Simulation summary

crystal & symmetry & system & theory & remark & result & experiment \\
\hline
BaCoTaO$_{5}$(010) surface & C2/c, monoclinic & film thickness 9.5 Å & DFT-PBEsol & - & maximum local spin moment 2.896 μB & - \\
VAlF5 & Immm & (001) surface, 7.6 Å film & DFT-HSE06 & - & maximum local spin moment 2.380 μB & - \\
VOF2 & P1 & - & LDA+U & - & maximum local spin moment 1.625 μB & - \\
LiMnO2 & Fddd & - & PBEsol+SOC & - & maximum local spin moment 3.442 μB; maximum magnitude of the site-projected orbital moment 0.001 μB & LiMnO2 (Pmmn): ordered moment 3.69 μB (for Mn, at 11 K, by neutron diffraction, on a powder) \\
MgFe3C & R-3m & - & HSEsol & - & maximum local spin moment 2.624 μB & - \\
Cs$_{7}$Fe$_{4}$F$_{15}$ & P2$_{1}$/c, monoclinic & - & PBEsol+SOC & - & maximum local spin moment 3.638 μB; maximum magnitude of the site-projected orbital moment 0.105 μB & - \\
CaMn$_{2}$SnO$_{6}$ & R3, rhombohedral & - & DFT-r2SCAN & - & maximum local spin moment 4.105 μB & - \\
Mn$_{2}$Ag$_{2}$AlS$_{6}$ & - & film with its surfaces parallel to the (010) planes, with a thickness of about 10 Å, orientation given in the ordered crystal's own axes & DFT-HSE06 & - & maximum local spin moment 3.695 μB & - \\
CrMnSb2O8 & Cmmm & - & HSE12s & not the ground state & maximum local spin moment 3.597 μB & - \\
SbVO4 & P21/c & (001) surface, 5.2 Å film & DFT-r2SCAN & not the ground state & maximum local spin moment 0.000 μB & - \\
Sr$_{2}$LaTaO$_{6}$ & P2$_{1}$/c, monoclinic & Vac$_\text{Sr}^{0}$, 40 atoms/cell & DFT-PBEsol & doubtful: two programs disagree under PBEsol & maximum local spin moment 0.428 μB & - \\
Ba$_{3}$ScTi$_{2}$O$_{9}$ & P$\bar{3}$m1, trigonal & Vac$_\text{O}^{0}$ (next to 1 Sc and 1 Ti), 30 atoms/cell & DFT-HSE06 & - & maximum local spin moment 0.000 μB & - \\
Ce$_{2}$GeBr$_{2}$ & P$\bar{3}$m1, trigonal & - & HSE06+D3(BJ) & - & maximum local spin moment 0.979 μB & - \\
Ba$_{3}$Gd$_{4}$O$_{9}$ & R3, rhombohedral & - & optPBE-vdW & - & maximum local spin moment 6.769 μB & - \\
In$_{3}$Ga$_{5}$P$_{6}$As$_{2}$ & R3m, rhombohedral & Vac$_\text{In}^{0}$ (site 2 of 3), 48 atoms/cell & DFT-r2SCAN & - & maximum local spin moment 0.441 μB & - \\
Ca$_{2}$RhF$_{8}$(100) surface & C2/m, monoclinic & film thickness 9.0 Å & DFT (LDA) & doubtful: the smearing may have much effect on the result & maximum local spin moment 0.624 μB & - \\
In4Al2PAs5 & P3m1 & neutral As vacancy (site 2 of 5), 36-atom cell & mBEEF & - & maximum local spin moment 0.065 μB & - \\
ScInGaCrO$_{6}$ & R3, rhombohedral & - & PBEsol+U+SOC & - & maximum local spin moment 2.991 μB; maximum magnitude of the site-projected orbital moment 0.031 μB & - \\
β-RbCrCl$_{3}$(100) surface & - & film thickness 6.0 Å & DFT-r2SCAN & not the ground state & maximum local spin moment 3.603 μB & - \\
Sr$_{2}$MnS$_{2}$F$_{2}$ & P$\bar{4}$m2, tetragonal & - & optB88-vdW & - & maximum local spin moment 4.071 μB & - \\
NaCrF$_{6}$(001) surface & Fm$\bar{3}$m, cubic & film thickness 8.1 Å & r²SCAN+rVV10 & - & maximum local spin moment 0.876 μB & - \\
Ir3In7 & Im-3m & neutral In interstitial, 40-atom cell & HSEsol & - & maximum local spin moment 0.056 μB & - \\
OsO$_{2}$Cl$_{2}$ & I4/mmm, tetragonal & two-dimensional crystal, 2-layer slab & HISS & doubtful & maximum local spin moment 0.533 μB & - \\
huntite-type Al$_{3}$B$_{4}$NdO$_{12}$ & - & - & DFT-HSE06 & - & maximum local spin moment 2.901 μB & - \\